Computed values

Q: What does MACE-MPA-0 (machine-learned potential) give for orthorhombic SnGe<sub>2</sub>SiO<sub>8</sub> [No. 65] (+0.8% uniaxial strain along [010])?
A: The volume is 10.0 Å³ per atom.

Q: What does DFT (PBEsol) give for cubic Ta<sub>2</sub>PbKO<sub>6</sub> [No. 225]?
A: The Poisson's ratio (Hill average) is 0.310, the longitudinal speed of sound in a polycrystal is 5.999 km/s, the transverse speed of sound in a polycrystal is 3.150 km/s and the elastic Debye temperature is 446.8 K.

Task: estimate the HSE06 hybrid DFT result for PbSi3 [Pmmn] (on the lattice of SnSi3) (remark: doubtful).
Answer: theoretical smallest direct gap 0.688 eV

Task: estimate the MACE-MPA-0 (machine-learned potential) result for Be4OsGe [F-43m] (remark: without LO-TO splitting).
Answer: highest zone-center phonon frequency 632 cm⁻¹

Q: What does r2SCAN+SOC give for cubic Al<sub>2</sub>CuO<sub>4</sub> [No. 227]?
A: The density of states within about 0.4 eV of the Fermi level is 0.424 states/eV per atom, the largest spin moment on one atom is 0.662 μB and the largest orbital moment on one atom, in size is 0.134 μB.

Task: estimate the r2SCAN meta-GGA result for orthorhombic ZrAgScSe<sub>4</sub> [No. 74].
Answer: lattice constant a 7.923 Å, lattice constant b 7.962 Å, lattice constant c 11.24 Å, density 5.247 g/cm³ and mean distance to the nearest neighbour 2.630 Å

Task: estimate the DFT (PBEsol) result for tetragonal Nb<sub>2</sub>La<sub>2</sub>BaO<sub>9</sub> [No. 139] (+0.5% uniaxial strain along [100]).
Answer: theoretical band gap 1.53 eV

Task: estimate the RPA@r2SCAN result for cubic PbFeBe<sub>4</sub> [No. 216].
Answer: formation energy 0.28 eV per atom

Task: estimate the HSE06 hybrid DFT result for CdZn6Se7 [R3m].
Answer: lattice constant a 4.070 Å, lattice constant c 70.11 Å, density 5.238 g/cm³, mean distance to the nearest neighbour 2.477 Å, shortest distance from Se to its first shell of neighbours 2.461 Å and longest distance from Se to its first shell of neighbours 2.644 Å

Q: What does DFT (PBEsol) give for ZrCo2Al [Pm-3m]?
A: The density of states within about 0.4 eV of the Fermi level is 0.747 states/eV per atom, the spin polarisation near the Fermi level is 7.85 %, the largest spin moment on one atom is 0.512 μB, the energy relative to the Fm-3m order is 108.1 meV/atom, the shear modulus (Hill average) is 58.04 GPa and the Young's modulus (Hill average) is 155.0 GPa.

Q: What does SCAN give for orthorhombic LaSO [No. 64] (-3.6% biaxial strain in the (010) plane)?
A: The theoretical band gap is 2.05 eV.
When unstrained LaSO (Cmce) is measured, the band gap is 2.56 eV (powder, diffuse reflectance).

Q: What does r2SCAN meta-GGA give for chalcopyrite GaAgS<sub>2</sub> (+1.6% biaxial strain in the (110) plane, other dimensions held)?
A: The hole mass (harmonic mean over directions) is 0.529 m_e and the mean in-plane stress, positive in tension is 2.307 GPa.

Task: estimate the r2SCAN meta-GGA result for trigonal Sn<sub>6</sub>Cu<sub>3</sub>Au<sub>2</sub>Co [No. 156].
Answer: theoretical band gap 0.00 eV

Task: estimate the TM result for tetragonal VInCd<sub>2</sub>As<sub>4</sub> [No. 82].
Answer: theoretical band gap 0.00 eV

Task: estimate the PET-MAD-S 1.6 (machine-learned potential) result for cubic Pb [No. 229] (-0.5% uniaxial strain along [001]).
Answer: volume 31.3 Å³ per atom
Measurements on unstrained Pb (Fm-3m) find a volume of 30.33 Å³/atom (diffraction).

Task: estimate the DFT (PBEsol) result for Hf2Nb3MoN6 [Amm2].
Answer: formation energy -1.31 eV per atom